Simulation summary

At the AM05 level, Cr6InP (Pm-3) shows a mean density of states in a window of roughly ±0.2 eV centred on E_F of 0.705 states/eV per atom. At the SevenNet-0 (machine-learned potential) level, CeCuPb (P63/mmc) shows a G_VRH of 16.19 GPa, a VRH Young's modulus of 44.01 GPa, a C11 of 97.36 GPa, a C12 of 65.34 GPa, a C13 of 45.58 GPa and a C33 of 43.16 GPa. According to HSEsol, EuCu (P63/mmc) has a mean density of states in a window of roughly ±0.2 eV centred on E_F of 0.509 states/eV per atom, a spin polarisation of the electronic states near the Fermi level of 27.91 % and a maximum site-projected spin moment of 7.002 Bohr magnetons. At the LC-ωPBE level, NaAgI6 (#2) (+1.5% biaxial strain in the (001) plane, other dimensions held) (remark: doubtful: it relaxed to a cell whose proportions differ from the given one's by over 8%) shows a calculated direct band gap of 5.487 eV, a strain energy per atom of 0.935 meV/atom and a ⟨σ_∥⟩ (tension positive) of 0.192 GPa. According to MACE-MPA-0 (machine-learned potential), Nb8Fe (#69) has a minimum optical phonon frequency ω_min at the Γ point (imaginary modes negative) of 119.3 cm^-1. According to r²SCAN+rVV10, Nb4Cu3Rh (#47) has a mean density of states in a window of roughly ±0.2 eV centred on E_F of 0.742 states/eV per atom. At the GFN1-xTB (tight binding) level, SnPb3Se2Te2 (#65) shows a G_VRH of 49.92 GPa, a VRH Young's modulus of 127.9 GPa, a Voigt-Reuss-Hill Poisson ratio ν_VRH of 0.281, a longitudinal wave velocity of the polycrystalline aggregate of 4.299 km s⁻¹, a polycrystalline transverse sound velocity of 2.373 km s⁻¹ and an elastic-constant Debye temperature T_D of 262.4 K. At the PBEsol level, Cu2InGaO4 (#166) shows an electron effective mass of 0.51 m_0. In the lab, LuVO4 (zircon type, I41/amd) shows a density of 6.23 g/cm³. At the r2SCAN level, scheelite-type LuVO4 (I41/a) shows an a-axis length of 4.983 Å, a lattice parameter c of 11.01 Å, a density ρ of 7.046 g/cm^3, an average nearest-neighbor distance of 1.825 Å, a minimum first-shell distance around O of 1.729 Å and a longest O–neighbour distance in the first coordination sphere of 1.729 Å. According to PBEsol, CuPt-ordered Ga2PAs (remark: without LO-TO splitting) has a highest optical phonon frequency at Γ of 350 cm^-1. At the PBEsol level, CsRbSrH4 (Cmcm) (on the lattice of CsRbCaH4) shows a calculated direct band gap of 2.565 eV. When KBe2BO3F2 (R32) is measured, the optical gap is 9.7 eV (7 K, lowest). According to HSE06, KBe2BO3F2 (#167) has a calculated band gap of 8.19 eV. According to r2SCAN, Hf4Ni7Ge6 (#229) (at 2.5 GPa) has a volume of 14.0 Å3/atom. At the r2SCAN level, SrVO2H (P4/mmm) shows a formation energy of -2.31 eV atom⁻¹. According to TPSS, Ag2NiAu (#123) has a volume of 15.4 Å3/atom. According to HSE06, Na2MnSnSe4 (#82) (+2.4% uniaxial strain along [001], other dimensions held) has a maximum site-projected spin moment of 4.419 Bohr magnetons. At the MACE-MPA-0 (machine-learned potential) level, Cd3PbS2Te2 (#160) shows a volume of 33.4 Å3/atom. At the PET-OMAD-S (machine-learned potential) level, Ti4Ru3Cu (Fmmm) shows a volume of 14.1 Å3/atom. According to vdW-DF3-opt2, Cd4S3Te (#6) has a volume of 27.7 Å3/atom. At the PBEsol level, vacancy-ordered double perovskite Cs2TeBr6 (Fm-3m) (-0.75% uniaxial strain along [001]) (remark: doubtful) shows a hole conductivity effective mass (directional harmonic mean) of 1.534 m_0. At the r2SCAN level, barium zirconium selenide (#140) shows a formation energy of -1.92 eV atom⁻¹. Experimentally, unstrained InS (orthorhombic, Pnnm) has a band gap of 1.9 eV. At the GLLB-SC level, indium(II) sulfide (#58) (+1.5% shear strain between [010] and [001]) shows a calculated band gap of 2.46 eV. Experiment gives PbSnO3 (Fd-3m) at ambient pressure a band gap of 2.8 eV (powder, UV-vis diffuse reflectance). According to HSE06, lead metastannate (#87) (at 5 GPa) has a calculated direct band gap of 2.934 eV. At the PBEsol level, TaSi5C6 (P-4m2) shows a formation energy of -0.09 eV atom⁻¹.